First-principles data

- Zr4Zn3In in P4/mmm, tetragonal: r²SCAN (remark: metallic, and in good metals electrons carry most of the heat) electronic thermal conductivity by Wiedemann Franz at 300 K 19 W/(m K), bulk over shear modulus 2.90, longitudinal sound speed 4.68 km/s, transverse sound speed 2.27 km/s, mean sound speed 2.56 km/s, Debye temperature 284 K, minimum lattice thermal conductivity 0.71 W/(m K)
- MnFeCo2 in P4/mmm, tetragonal: r²SCAN (remark: metallic, and in good metals electrons carry most of the heat) electronic thermal conductivity by Wiedemann Franz at 300 K (PBEsol) 99 W/(m K), bulk over shear modulus 1.65, longitudinal sound speed 6.69 km/s, transverse sound speed 3.87 km/s, mean sound speed 4.30 km/s, Debye temperature 567 K, minimum lattice thermal conductivity 1.6 W/(m K)
- MgZrRhZn in F-43m: r²SCAN (remark: metallic, and in good metals electrons carry most of the heat) electronic thermal conductivity by Wiedemann Franz at 300 K 21 W/(m K), bulk over shear modulus 2.76, longitudinal sound speed 5.11 km/s, transverse sound speed 2.53 km/s, mean sound speed 2.84 km/s, Debye temperature 330 K, minimum lattice thermal conductivity 0.86 W/(m K)
- Li2CuAs in P6_3/mmc, hexagonal: r²SCAN (remark: metallic, and in good metals electrons carry most of the heat) electronic thermal conductivity by Wiedemann Franz at 300 K 19 W/(m K), bulk over shear modulus 1.36, longitudinal sound speed 5.12 km/s, transverse sound speed 3.12 km/s, mean sound speed 3.44 km/s, Debye temperature 417 K, minimum lattice thermal conductivity 1.0 W/(m K)
- D023 ZrAl3: r²SCAN (remark: metallic, and in good metals electrons carry most of the heat) electronic thermal conductivity by Wiedemann Franz at 300 K 72 W/(m K), bulk over shear modulus 1.21, longitudinal sound speed 7.48 km/s, transverse sound speed 4.69 km/s, mean sound speed 5.16 km/s, Debye temperature 595 K, minimum lattice thermal conductivity 1.4 W/(m K) [expt.: Debye temperature 575 K (from elastic constants, from measured room-temperature elastic constants)]
- Cu5Sn in C2: r²SCAN (remark: metallic, and in good metals electrons carry most of the heat) electronic thermal conductivity by Wiedemann Franz at 300 K (PBEsol) 100 W/(m K), bulk over shear modulus 4.00, longitudinal sound speed 4.47 km/s, transverse sound speed 1.94 km/s, mean sound speed 2.19 km/s, Debye temperature 276 K, minimum lattice thermal conductivity 0.83 W/(m K)
- WAl5 in P6_322, hexagonal: r²SCAN (remark: metallic, and in good metals electrons carry most of the heat) electronic thermal conductivity by Wiedemann Franz at 300 K 68 W/(m K), bulk over shear modulus 1.26, longitudinal sound speed 7.03 km/s, transverse sound speed 4.36 km/s, mean sound speed 4.81 km/s, Debye temperature 579 K, minimum lattice thermal conductivity 1.4 W/(m K)
- SrMgIr2Si in P4/nmm: r²SCAN (remark: metallic, and in good metals electrons carry most of the heat) electronic thermal conductivity by Wiedemann Franz at 300 K 60 W/(m K), bulk over shear modulus 1.94, longitudinal sound speed 4.67 km/s, transverse sound speed 2.59 km/s, mean sound speed 2.88 km/s, Debye temperature 323 K, minimum lattice thermal conductivity 0.78 W/(m K)
- Ca2Pd3Ge in R-3m: r²SCAN (remark: metallic, and in good metals electrons carry most of the heat) electronic thermal conductivity by Wiedemann Franz at 300 K 55 W/(m K), bulk over shear modulus 2.77, longitudinal sound speed 4.59 km/s, transverse sound speed 2.26 km/s, mean sound speed 2.54 km/s, Debye temperature 285 K, minimum lattice thermal conductivity 0.72 W/(m K)
- La2RhPtP2 in P-6m2, hexagonal: r²SCAN (remark: metallic, and in good metals electrons carry most of the heat) electronic thermal conductivity by Wiedemann Franz at 300 K 21 W/(m K), bulk over shear modulus 2.78, longitudinal sound speed 4.63 km/s, transverse sound speed 2.28 km/s, mean sound speed 2.57 km/s, Debye temperature 277 K, minimum lattice thermal conductivity 0.67 W/(m K)
- Ta2Ge in I4/mcm, tetragonal: r²SCAN (remark: metallic, and in good metals electrons carry most of the heat) electronic thermal conductivity by Wiedemann Franz at 300 K 13 W/(m K), bulk over shear modulus 2.21, longitudinal sound speed 4.90 km/s, transverse sound speed 2.60 km/s, mean sound speed 2.91 km/s, Debye temperature 339 K, minimum lattice thermal conductivity 0.86 W/(m K)
- CaAu2Si2 in I4/mmm, tetragonal: r²SCAN (remark: metallic, and in good metals electrons carry most of the heat) electronic thermal conductivity by Wiedemann Franz at 300 K 54 W/(m K), bulk over shear modulus 2.56, longitudinal sound speed 4.29 km/s, transverse sound speed 2.18 km/s, mean sound speed 2.44 km/s, Debye temperature 273 K, minimum lattice thermal conductivity 0.68 W/(m K)
- Ti7TaN8 in Fm-3m, cubic: r²SCAN (remark: metallic, and in good metals electrons carry most of the heat) electronic thermal conductivity by Wiedemann Franz at 300 K 35 W/(m K), bulk over shear modulus 1.53, longitudinal sound speed 9.16 km/s, transverse sound speed 5.41 km/s, mean sound speed 6.00 km/s, Debye temperature 839 K, minimum lattice thermal conductivity 2.5 W/(m K)
- W-phase YMgZn2: r²SCAN (remark: metallic, and in good metals electrons carry most of the heat) electronic thermal conductivity by Wiedemann Franz at 300 K 64 W/(m K), bulk over shear modulus 1.55, longitudinal sound speed 4.86 km/s, transverse sound speed 2.86 km/s, mean sound speed 3.17 km/s, Debye temperature 350 K, minimum lattice thermal conductivity 0.81 W/(m K)
- AgTe5 in Cmcm: r2SCAN+rVV10 (remark: metallic, and in good metals electrons carry most of the heat) electronic thermal conductivity by Wiedemann Franz at 300 K (PBEsol) 22 W/(m K), bulk over shear modulus 3.95, longitudinal sound speed 3.14 km/s, transverse sound speed 1.37 km/s, mean sound speed 1.54 km/s, Debye temperature 149 K, minimum lattice thermal conductivity 0.34 W/(m K)
- YCu in Pm-3m: r²SCAN (remark: metallic, and in good metals electrons carry most of the heat) electronic thermal conductivity by Wiedemann Franz at 300 K 38 W/(m K), bulk over shear modulus 2.01, longitudinal sound speed 4.52 km/s, transverse sound speed 2.47 km/s, mean sound speed 2.76 km/s, Debye temperature 299 K, minimum lattice thermal conductivity 0.70 W/(m K) [expt.: YCu (Pnma): Debye temperature 260 K (calorimetric, calorimetry 2-80 K)]